DFT results

r2SCAN run on Nb3MoCo8 in P-4m2 finished: density of states within about 0.4 eV of the Fermi energy = 1.031 states/eV per atom, spin polarisation of the electronic states near the Fermi level = -10.94 %, highest spin moment of any atom = 1.719 Bohr magnetons
PBEsol run on CsGeI3 in P21/m finished: volume = 42 Å^3/atom [experiment: CsGeI3 (R3m): volume 42.79 Å³/atom (293 K, diffraction)]
rVV10 run on CuAl in R-3m (remark: doubtful) finished: ⟨vF⟩ = 7.650 10⁵ m/s
r2SCAN run on ZrWMo2N4 in P2/m finished: density of states within about 0.2 eV of the Fermi energy = 0.449 states/eV per atom
PBEsol run on InBP2 in P-4m2 finished: volume = 18 Å^3/atom
PBE run on ZrNbBSi in R3m finished: volume = 16 Å^3/atom
LDA run on NaZnHBr2 in Pmmm finished: ΔHf = -1.0 eV per atom
rigid-ion Morse (force field) run on GeSi3O8 in Pmm2 finished: E − E(Immm ordering) = 0.690 meV per atom
PBE+U run on double perovskite Ca2WCrO6 finished: volume = 12 Å^3/atom
SevenNet-l3i5 (machine-learned potential) run on Hg2SeTe in R3m (remark: without LO-TO splitting) finished: highest Γ-point phonon frequency = 150 cm⁻¹
r2SCAN run on WO3 in P-421m finished: volume = 14 Å^3/atom [experiment: WO3 (P21/c): volume 13.22 Å³/atom (diffraction)]
PBE+D3(BJ) run on SbPF10 in P-1 finished: effective mass of electrons = 1.25 m₀
EAM (force field) run on ZrNi in P4/nmm, at 7.5 GPa (remark: doubtful: it relaxed to a cell whose proportions differ from the given one's by over 8%) finished: volume = 15 Å^3/atom [experiment: ZrNi (Cmcm) at ambient pressure: volume 16.65 Å³/atom (diffraction)]
PBE run on SnSi3C2Ge2 in Cm finished: density of states within about 0.2 eV of the Fermi energy = 0.241 states/eV per atom
GFN1-xTB (tight binding) run on TiO2 in Pnma (remark: doubtful: it relaxed to a cell whose proportions differ from the given one's by over 8%) finished: calculated minimum direct band gap = 2.128 eV [experiment: TiO2 (anatase, I41/amd): smallest direct gap 3.5 eV]
WC run on CaF2-type CoSi2, -3% biaxial strain parallel to (001) finished: density of states within about 0.2 eV of the Fermi energy = 0.342 states/eV per atom, ⟨vF⟩ = 7.304 10⁵ m/s
PBEsol run on GaAl3O6 in R-3, +1% biaxial strain parallel to (0001) finished: E(ε) − E(0) = 2.709 meV per atom, mean in-plane stress σ∥ (positive = tensile) = 4.894 GPa
PBEsol run on Al5GaN6 in P31m, -4.5% uniaxial strain along [0001], other dimensions held finished: E(ε) − E(0) = 24.81 meV per atom, σ_uniaxial (tensile > 0) = -16.28 GPa
PBEsol run on Rh5Ni in P-6m2 finished: nearest-neighbor distance averaged over all atoms = 2.601 angstrom, cell length a = 2.676 angstrom, c = 12.70 angstrom, avg. NN distance at the Rh site (12 neighbors) = 2.657 angstrom
PBEsol run on InGaAlAs3 in P3m1 finished: lowest optical-branch frequency at the BZ center (negative for an imaginary mode) = 43.64 cm⁻¹
LDA run on Fe2CoPd3Ni2 in Pmmm, -1.5% biaxial strain parallel to (100) finished: spin polarisation of the electronic states near the Fermi level = -52.45 %, highest spin moment of any atom = 2.839 Bohr magnetons, E(ε) − E(0) = 5.105 meV per atom, mean in-plane stress σ∥ (positive = tensile) = -4.529 GPa
PBE run on MoSTe, freestanding sheet (remark: doubtful) finished: electron affinity = 4.1 eV
PBEsol run on YScGaN3 in Imm2 finished: mass per unit volume = 5.765 g/cm3, nearest-neighbor distance averaged over all atoms = 2.193 angstrom, cell length a = 3.196 angstrom, cell parameter along the b axis = 4.662 angstrom, c = 9.494 angstrom, avg. NN distance at the Ga site (6 neighbors) = 2.242 angstrom
PBE run on Ca3PSb in Pmm2, -0.75% biaxial strain parallel to (010) finished: E(ε) − E(0) = 0.688 meV per atom, mean in-plane stress σ∥ (positive = tensile) = -0.376 GPa
SevenNet-0 (machine-learned potential) run on WSiC2 in Cm finished: incompressibility = 254 GPa
PBE run on LiTaN2 in R-3m finished: volume = 13 Å^3/atom
PBEsol run on Zn6S3Te2Se in P31m finished: effective mass of electrons = 0.12 m₀
PBEsol run on InAlN2 in R3m finished: mass per unit volume = 5.468 g/cm3, nearest-neighbor distance averaged over all atoms = 1.951 angstrom, cell length a = 3.301 angstrom, c = 16.39 angstrom, avg. NN distance at the In site (4 neighbors) = 2.117 angstrom
PBEsol run on CdHgTe2 in P-4m2, +1% uniaxial strain along [100] (remark: without LO-TO splitting) finished: highest Γ-point phonon frequency = 147 cm⁻¹
rev-vdW-DF2 run on WMoTe4 in P-6m2, at 6 GPa finished: cell length a = 3.448 angstrom, c = 13.34 angstrom, mass per unit volume = 9.552 g/cm3, nearest-neighbor distance averaged over all atoms = 2.705 angstrom, shortest W–neighbor distance in the first coordination shell = 2.710 angstrom, longest center-to-vertex distance in the W coordination polyhedron = 2.710 angstrom
PET-MAD-S 1.6 (machine-learned potential) run on NaAsF4 in Cmmm finished: volume = 14 Å^3/atom
PBE run on Zr2Ge2SeO in P4mm finished: ΔHf = -1.2 eV per atom